Calculated properties

With HSE06, we obtain for monoclinic Cu2SiTe3 (Cc) a calculated band-gap energy of 1.03 eV.
Calculations on rhombohedral MoCs3O3Cl3 (R3) with PET-MAD-S 1.6+D3(BJ) (machine-learned potential) yield a volume of 27.6 Å³/atom.
Calculations on Pb5Mg2Se2Te5 (R3m) with HSE06 yield a calculated direct gap Eg,dir of 1.022 eV.
Calculations on tetragonal AlGaCo2Ir2Hf2 (P-4m2) with PET-OMat-S (machine-learned potential) yield a wavenumber of the lowest-lying optical phonon at the Brillouin zone centre (negative if imaginary) of 90.63 1/cm.
With r2SCAN, we obtain for rhombohedral OsY6O12 (R-3) a calculated band-gap energy of 0.00 eV.
Calculations on α-quartz germanium(IV) oxide (P3121) (-1% strain applied along the [0001] axis) with DD-r2SCANH yield a calculated band-gap energy of 7.45 eV. In experiments on unstrained GeO2 (hexagonal, quartz type, P3121), the band gap is 6.6 eV.
Calculations on trigonal VW2S5Te (P3m1) with SCAN+rVV10 yield a magnetization M of 0.10 μ_B/atom.
Calculations on Ni2TeSe6 (P-31m) with PBEsol (remark: without LO-TO splitting) yield a maximum zone-center phonon frequency (no LO-TO splitting) of 233 1/cm.
Calculations on monoclinic PbSrBa2S4 (P2/m) with PET-MAD-S 1.6+D3(BJ) (machine-learned potential) yield a wavenumber of the lowest-lying optical phonon at the Brillouin zone centre (negative if imaginary) of 36.48 1/cm.
With SevenNet-0 (machine-learned potential), we obtain for cubic GaNiV6 (Pm-3) a volume of 13.4 Å³/atom.
With r2SCAN, we obtain for orthorhombic FeMnGe (Pmmn) (at 2 gigapascals) a magnetization M of 1.81 μ_B/atom.
Calculations on tetragonal Pt6TiCd (P4/mmm) with PET-OMat-S (machine-learned potential) yield a shear modulus (VRH average) of 76.25 GPa, a modulus of elasticity (Hill average) of 203.1 GPa, a second-order elastic constant C11 of 274.1 GPa, a second-order elastic constant C12 of 165.4 GPa, a second-order elastic constant C13 of 163.3 GPa and a second-order elastic constant C33 of 275.2 GPa.
With mBJ, we obtain for monoclinic Ti2AgLi3Cs4Te8 (C2) (+1% biaxial strain parallel to (001)) a calculated direct gap Eg,dir of 1.774 eV.
With PBEsol+SOC, we obtain for orthorhombic MnLaSi2 (Cmcm) a magnetization M of 0.46 μ_B/atom. When MnLaSi2 (Cmcm) is measured, the net moment is 0.45 μB/atom (extrapolated to infinite field, at 4.2 K, by magnetic measurements, on a polycrystal).
With HSEsol, we obtain for cubic Cu3AsSe4 (P-43m) (-3% strain applied along the [001] axis) a calculated band-gap energy of 0.00 eV. Experimentally, unstrained Cu3AsSe4 (I-42m) has a band gap of 0.88 eV (298 K).
With PET-OMAD-S (machine-learned potential), we obtain for AlZr4In5 (P4/mmm) a volume of 21.2 Å³/atom.
With PBEsol, we obtain for orthorhombic MnTl2FCl3 (Immm) (remark: not the ground state; without LO-TO splitting) a maximum zone-center phonon frequency (no LO-TO splitting) of 393 1/cm.
With PBEsol, we obtain for trigonal CoNiK2H6 (P-3m1) a volume of 12.2 Å³/atom.
Calculations on tetragonal CoZrAs (P4/nmm) (cell parameters taken from ZrIrAs) with HSE06 yield a calculated band-gap energy of 0.00 eV.
With HSE06, we obtain for tetragonal Ni2RhW (I4/mmm) (-1.5% biaxial strain in (100), no Poisson relaxation) a density of electronic states g(E) within roughly 0.2 eV on either side of the Fermi level of 0.449 states/eV per atom and an average Fermi velocity of 4.978 10⁵ m/s.
With r2SCAN, we obtain for MgGeO3 (R3) (-3.6% biaxial strain in the (0001) plane) a calculated band-gap energy of 3.71 eV. When unstrained MgGeO3 (Pbca) is measured, the optical gap is 5.68 eV (polycrystal, 295 K, diffuse reflectance).
With PET-OMat-S (machine-learned potential), we obtain for trigonal In2NiPd (P3m1) (remark: without LO-TO splitting) a maximum zone-center phonon frequency (no LO-TO splitting) of 200 1/cm.
With r2SCAN, we obtain for rhombohedral Bi4GaIn3 (R-3m) (cell parameters taken from In3GaSb4) a density of electronic states g(E) within roughly 0.2 eV on either side of the Fermi level of 0.557 states/eV per atom.
Calculations on orthorhombic zinc metasilicate (ZnSiO3) (Amm2) (cell parameters taken from ZnGeO3) with GW (G₀W₀@HSE06) yield a calculated band-gap energy of 5.90 eV.
Calculations on Na2ScTiS4 (P2/m) with SevenNet-0 (machine-learned potential) yield a shear modulus (VRH average) of 27.64 GPa, a modulus of elasticity (Hill average) of 70.30 GPa, an isotropic Poisson ratio (VRH) of 0.272, a speed of sound (longitudinal, polycrystalline) of 5.562 km s⁻¹, a shear sound speed (polycrystalline) of 3.114 km s⁻¹ and a Debye characteristic temperature from elastic data of 383.8 K.
With r2SCAN, we obtain for BaCdZn2 (R3m) a ρ of 5.873 g/cm3, an average nearest-neighbor distance of 2.888 Å, an a-axis lattice constant of 4.524 Å, a unit-cell edge length c of 18.21 Å and a Cd-site bond length averaged over the 6 nearest neighbours of 2.797 Å.
With r2SCAN, we obtain for monoclinic ZnMnF4 (C2/c) a magnetization M of 0.83 μ_B/atom.
With PET-OMat-S (machine-learned potential), we obtain for KIn2TiCl6 (R3) (-2% uniaxial strain along [1-100]) an E_strain of 0.206 meV atom⁻¹ and a uniaxial stress (tension positive) of -0.116 GPa.
With HSE06, we obtain for cubic GaNiMo6 (Pm-3) a density of electronic states g(E) within roughly 0.2 eV on either side of the Fermi level of 0.415 states/eV per atom.
Calculations on Ba4ZnCuF12 (C2/m) with r2SCAN yield a maximum local spin moment of 0.770 Bohr magnetons.
With LDA, we obtain for tetragonal Ir2MnGa (P4/mmm) (parallel spins) a magnetization M of 1.00 μ_B/atom.
With PBEsol, we obtain for trigonal Sn2Ni2Au7Sb (P-3m1) a ρ of 13.54 g/cm3, an average nearest-neighbor distance of 2.632 Å, an a-axis lattice constant of 4.207 Å, a unit-cell edge length c of 14.84 Å and a d_avg (Au site to first-shell neighbours) of 3.096 Å.